At the AM05 level, ScGa4AlP6 (P3m1) shows a calculated smallest direct gap of 1.609 eV. At the r2SCAN-L level, Ti2GaN MAX phase shows an electronic DOS in a window of about ±0.2 eV centered on the Fermi energy of 0.422 states/eV per atom. According to rMS-RPBEl, Mg3BN3 (P4/mmm) (remark: doubtful) has a harmonic mean of the directional hole effective masses of 0.801 m_0. At the DFT (PBEsol) level, ZrRuFeSn (F-43m) (uniaxial [110] strain of +1.6%) (remark: without LO-TO splitting) shows a highest phonon wavenumber at q = 0 (without LO–TO splitting) of 225 cm⁻¹. Measurements on unstrained Ca3WO6 (P21/c) find a volume of 12.91 Å³/atom (diffraction). At the DFT (PBEsol) level, Ca3WO6 (C2/m) (+1.5% uniaxial strain along [100]) shows a volume of 13.0 Å3/atom. According to r2SCAN meta-GGA, BeMg4Se5 (I-4) (remark: without LO-TO splitting) has a highest phonon wavenumber at q = 0 (without LO–TO splitting) of 436 cm⁻¹. At the HSE06 hybrid DFT level, LaRuGe (P4/nmm) shows a calculated bandgap energy of 0.00 eV. According to HLE17, AlB4N5 (I-4m2) has an electron effective mass of 0.55 m_0. According to r2SCAN meta-GGA, HZnOF (Pnma) (shear strain of +1.5% between the [100] and [010] directions) has a calculated smallest direct gap of 3.400 eV. According to DFT (PBEsol), Ga6NP4As (P3m1) has a softest optical mode frequency at q = 0 (negative if unstable) of 45.94 cm⁻¹. According to DFT (PBEsol), La2Ge2Te (R-3m) (remark: without LO-TO splitting) has a highest phonon wavenumber at q = 0 (without LO–TO splitting) of 179 cm⁻¹. According to r2SCAN meta-GGA, Rb4AuI3 (Cmmm) (at 4 GPa) has a direction-averaged optical dielectric constant of 3.238 and an orientationally averaged refractive index in the long-wavelength limit of 1.800. According to r2SCAN-L, Sc2RhPd (P4/mmm) has an enthalpy of formation of -0.93 eV per atom. In the lab, unstrained PtGa2 (CaF2 type, Fm-3m) shows a band gap of 0 eV (a metal, no gap). At the HSE06 hybrid DFT level, fluorite-type PtGa2 (uniaxial [001] strain of -1%) shows a calculated bandgap energy of 0.00 eV. At the r2SCAN meta-GGA level, Na6OTe2 (Fm-3m) (remark: doubtful) shows a harmonic mean of the directional hole effective masses of 1.502 m_0. At the HSE06 hybrid DFT level, CaZnTeO5 (C2/c) shows an enthalpy of formation of -1.76 eV per atom. At the DFT (PBEsol) level, ScGaAu2O6 (P2/m) (remark: doubtful: two programs disagree under PBEsol) shows a static k value of 29.4. At the r2SCAN+rVV10 level, Sn2MoS2Se4 (P-3m1) (remark: doubtful: two programs disagree under rVV10) shows a volume of 24.0 Å3/atom. At the EAM (force field) level, WPt3 (I4/mmm) shows a volume of 15.9 Å3/atom. At the r2SCAN meta-GGA level, W3Rh (Immm) shows a density ρ of 17.54 g cm⁻³, a mean nearest-neighbour distance of 2.664 Å, an a of 3.272 Å, a b of 4.390 Å, a unit-cell parameter c of 8.627 Å and a ⟨d⟩ from the Rh site to its 14 NNs of 2.905 Å. At the r2SCAN meta-GGA level, Hf8Rh2AgAu (I4/mmm) ((110) biaxial strain, ε = -3%) shows a (110) out-of-plane strain of 3.047 %. Experimentally, AgAl (R-3m) has a volume of 17.18 Å³/atom (diffraction). At the HSE06 hybrid DFT level, AgAl (P2/m) shows a volume of 16.7 Å3/atom. According to Hartree-Fock, SrGaAlSe4 (P4/nbm) has a softest optical mode frequency at q = 0 (negative if unstable) of 46.59 cm⁻¹. According to r2SCAN+rVV10, Ge2BiSbSe6 (R3) has an enthalpy of formation of -0.33 eV per atom. According to PET-MAD-S 1.6 (machine-learned potential), Ga4As3Sb (Amm2) has a volume of 24.3 Å3/atom. According to HSE06 hybrid DFT, Ta5NbCN2 (P3m1) has a calculated bandgap energy of 0.00 eV. According to HSE06 hybrid DFT, TiSiC2 (R3m) has a volume of 11.6 Å3/atom. According to r2SCANh, Cd2OS (P3m1) has a volume of 20.4 Å3/atom. At the HSE12s level, half-Heusler MgPtSb (F-43m) ((110) biaxial strain, ε = +1%) (remark: without LO-TO splitting) shows a highest phonon wavenumber at q = 0 (without LO–TO splitting) of 239 cm⁻¹. At the PET-OMAD-S (machine-learned potential) level, SrNiF6 (R-3m) (at 8 GPa) (remark: without LO-TO splitting) shows a highest phonon wavenumber at q = 0 (without LO–TO splitting) of 653 cm⁻¹. At the r2SCAN meta-GGA level, Cs2LiIrO6 (Fm-3m) shows an electron effective mass of 0.99 m_0. According to r2SCAN+rVV10, Mg2BrI3 (Pm) (-1.5% uniaxial strain along [010]) has a volume of 32.3 Å3/atom.